{"formula": "BaNiZnF6", "sg": "#149", "xc": "DFT-PBEsol", "highest spin moment of any atom [μB]": 1.674}
{"formula": "Cs2MoF5", "sg": "P4/mmm", "xc": "vdW-DF2", "remark": "not the ground state", "highest spin moment of any atom [μB]": 2.509}
{"formula": "Rb2LiMoF6", "sg": "Fm-3m", "xc": "LDA (VWN)", "highest spin moment of any atom [μB]": 1.903}
{"formula": "TiCu7", "sg": "Fm-3m", "case": "on the lattice of TiIr7", "xc": "MS-B86bl", "remark": "doubtful", "highest spin moment of any atom [μB]": 1.030}
{"formula": "Eu6STe5", "sg": "#12", "xc": "DFT-HSE06", "highest spin moment of any atom [μB]": 6.959}
{"formula": "CuMoO4-III", "sg": "P-1", "case": "-4.5% biaxial strain in the (010) plane, other dimensions held", "xc": "HSE12", "remark": "not the ground state", "highest spin moment of any atom [μB]": 0.791, "E_strain [meV atom⁻¹]": 44.49, "mean in-plane stress σ∥ (positive = tensile) [GPa]": -15.58}
{"formula": "ScSbNi2O6", "sg": "#146", "xc": "optB86b-vdW", "remark": "not the ground state", "highest spin moment of any atom [μB]": 1.554, "measured": "ordered moment 1.87 μB (trigonal corundum-related Ni3TeO6 type, for Ni, 1.7 K, neutron powder diffraction)"}
{"formula": "Mg2Mn2SeTe3", "sg": "#115", "case": "on the lattice of Mg2Zn2SeTe3", "xc": "DFT (LDA)", "highest spin moment of any atom [μB]": 4.716}
{"formula": "Mg3NiO4", "sg": "#221", "xc": "PBEsol+SOC", "highest spin moment of any atom [μB]": 1.236, "magnitude of the largest atomic orbital magnetic moment [μB]": 0.119}
{"formula": "NaErO2", "sg": "#141", "xc": "r²SCAN+SOC", "highest spin moment of any atom [μB]": 2.855, "magnitude of the largest atomic orbital magnetic moment [μB]": 1.007}
{"formula": "Ba2OsBiO6", "sg": "R-3", "case": "at 6 GPa", "xc": "vdW-DF2", "remark": "not the ground state", "highest spin moment of any atom [μB]": 1.865}
{"formula": "TiNbO4", "sg": "I-4m2", "case": "+2% uniaxial strain along [001], other dimensions held", "xc": "DFT-HSE06", "highest spin moment of any atom [μB]": 0.601}
{"formula": "ZnFeP2O7", "sg": "P1", "xc": "DFT-HSE06", "highest spin moment of any atom [μB]": 3.690}
{"formula": "NiPSe3", "sg": "#12", "xc": "DFT-r2SCAN", "remark": "not the ground state", "highest spin moment of any atom [μB]": 1.363}
{"formula": "MnGaSn", "sg": "#107", "xc": "DFT (LDA)", "remark": "not the ground state", "highest spin moment of any atom [μB]": 0.000}
{"formula": "KRuF6", "sg": "#149", "xc": "r²SCAN+SOC", "highest spin moment of any atom [μB]": 2.185, "magnitude of the largest atomic orbital magnetic moment [μB]": 0.031}
{"formula": "MnSe", "sg": "R-3m", "xc": "r²SCAN+SOC", "highest spin moment of any atom [μB]": 4.298, "magnitude of the largest atomic orbital magnetic moment [μB]": 0.009}
{"formula": "Mn3HgS2Te2", "sg": "#156", "xc": "DFT-r2SCAN", "remark": "not the ground state", "highest spin moment of any atom [μB]": 4.545}
{"formula": "thortveitite-type Co2P2O7", "xc": "optB88-vdW+U+SOC", "highest spin moment of any atom [μB]": 2.759, "magnitude of the largest atomic orbital magnetic moment [μB]": 0.182}
{"formula": "AgScMnCl6", "sg": "#149", "xc": "DFT (LDA)", "highest spin moment of any atom [μB]": 4.274}
{"formula": "Pb2Mn2S3Te", "sg": "Pm", "xc": "HISS", "remark": "not the ground state", "highest spin moment of any atom [μB]": 4.553}
{"formula": "GdCuO2", "sg": "P63/mmc", "xc": "DFT-HSE06", "highest spin moment of any atom [μB]": 6.936}
{"formula": "CsTbS2", "sg": "#194", "xc": "DFT-HSE06", "highest spin moment of any atom [μB]": 5.900}
{"formula": "CuV2O6", "sg": "#2", "xc": "PBEsol+U+SOC", "highest spin moment of any atom [μB]": 0.648, "magnitude of the largest atomic orbital magnetic moment [μB]": 0.086, "measured": "ordered moment 0.72 μB (triclinic, for Cu, 0 K, powder neutron diffraction with NMR extrapolation)"}